formula, space group, case, experiment, method, remark, highest phonon wavenumber at q = 0 (without LO–TO splitting) [1/cm]
MoTiSiC3, #156, -, -, PBEsol, without LO-TO splitting, 768
NaCd2AlS4, #121, keeping the NaMg2AlS4 lattice, -, r2SCAN, without LO-TO splitting, 473
In6As5N, #157, -1% isotropic strain within the (10-10) plane, -, CHGNet 0.3.0+D3(BJ) (machine-learned potential), without LO-TO splitting, 364
Ti6IrBi, #200, +0.5% isotropic strain within the (001) plane, -, PBEsol, without LO-TO splitting, 308
CsKS, #216, -, -, MACE-MPA-0+D3(BJ) (machine-learned potential), without LO-TO splitting, 141
SnTeS4, #12, -, -, rVV10, without LO-TO splitting, 300
Ga2Al3PSb4, R3m, +3% shear strain between [0001] and [11-20], -, MACE-MPA-0 (machine-learned potential), without LO-TO splitting, 385
Mn2GeSe4, #65, keeping the Mn2SnSe4 lattice, -, PBEsol, without LO-TO splitting, 230
ZnAl6SiN8, #111, -, -, PET-MAD-S 1.6 (machine-learned potential), without LO-TO splitting, 861
BaLa2Ga3, #123, keeping the CaLa2Ga3 lattice, -, r2SCAN, without LO-TO splitting, 142
CuInC4N4, #215, -, -, r2SCAN, doubtful: two programs disagree under PBEsol; without LO-TO splitting, 2268
CaPtAgGe2, #119, -, -, PBEsol, without LO-TO splitting, 246
Ag3Al5, #42, -, -, PBEsol, without LO-TO splitting, 303
CuAl2-type Ta2Ni, #140, +3% isotropic strain within the (001) plane, -, PBEsol, without LO-TO splitting, 364
Te, #152, -, "highest zone-centre phonon 141.2 cm⁻¹ (powder, Raman)", HSE06, without LO-TO splitting, 157
NiAs-type BaO, P63/mmc, "+2.4% uniaxial strain along [1-100], other dimensions held", unstrained BaO (Fm-3m): highest zone-centre phonon 146 cm⁻¹ (infrared TO mode), PBEsol+D3(BJ)+SOC, without LO-TO splitting, 431